Calculated properties

| compound | space group | system | measured | method | atomic volume [Å3/atom] |
|---|---|---|---|---|---|
| Se | C2/m | at 0.5 GPa | Se (P21/c) at ambient pressure: volume = 29.81 Å³/atom (299 K, diffraction) | PBE+D3 | 22.4 |
| Si11Sn | Pmm2, no. 25 | - | - | GGA-PBEsol | 21.1 |
| AlLu2O6Sc | I4/m, no. 87 | under an applied pressure of 16 GPa | - | CHGNet 0.3.0 (machine-learned potential) | 10.3 |
| Ga2B2N3Sb | Pmm2 | - | - | PBE+D3(BJ) | 12.2 |
| beta-Si3N4 | P63/m | +1.2% uniaxial strain along [11-20] | unstrained Si3N4 (P63/m): volume = 10.39 Å³/atom (200 K, diffraction) | GFN1-xTB (tight binding) | 11.4 |
| wurtzite BP | P63mc | - | BP (F-43m): volume = 11.68 Å³/atom (diffraction) | GGA-PBE | 11.8 |
| SSeSn3Te | I4mm, no. 107 | - | - | GGA-PBEsol | 27.4 |
| AlGaP2 | P3m1, no. 156 | ε_[0001] = -0.8%, uniaxial | - | PET-MAD-S 1.6 (machine-learned potential) | 20.3 |
| HfPtS4 | P2/m, no. 10 | (100) plane strained biaxially by +1.6% | - | PBE+D3(BJ) | 20.1 |
| NiO | R-3m, no. 166 | (11-20) plane strained biaxially by +1% | unstrained NiO (Fm-3m): volume = 9.12 Å³/atom (diffraction) | rigid-ion Morse (force field) | 9.3 |
| Al2CrMn | Fm-3m, no. 225 | - | - | DFT-LDA | 12.5 |
| ScTaO4 | I41/a | - | - | r2SCAN meta-GGA | 11.0 |